First-principles data

AlIn₂N₃ [No. 156] / HSE06@PBE / theoretical lowest direct bandgap: 1.130 eV
AlLiO₂ [No. 156] / optB88-vdW / V/N: 10.3 Å³/atom [experimental value: AlLiO2 (P41212): volume = 10.52 Å³/atom (diffraction)]
Al₈Mo₃ [No. 12], -3% uniaxial strain along [010], other dimensions held / SevenNet-0 (machine-learned potential) / energy relative to the unstrained structure: 6.619 meV/atom / tension-positive uniaxial stress: -4.818 GPa
BiAs₅Se₂Te₇, ultrathin sheet, on the lattice of BiSb5Se2Te7 / BLYP / harmonic average of the effective mass of holes over crystal directions: 0.919 m_0
tetragonal TiBaO₃ [No. 99], +1.2% uniaxial strain along [110] / PBEsol (remark: without LO-TO splitting) / top zone-centre optical mode: 514 cm⁻¹ [experimental value: unstrained TiBaO3 (P4mm): highest zone-centre phonon = 515 cm⁻¹ (single crystal, Raman)]
Cu7Ga [P2/m] / GFN1-xTB (tight binding) (remark: doubtful: it relaxed to a cell whose proportions differ from the given one's by over 8%) / V/N: 14.8 Å³/atom
Fe4Co3 [R3], at 10 GPa / PBEsol / theoretical band-gap energy: 0.00 eV
Sc₂ZnSiO₆ [No. 87], at 2 GPa / PBE / theoretical lowest direct bandgap: 2.182 eV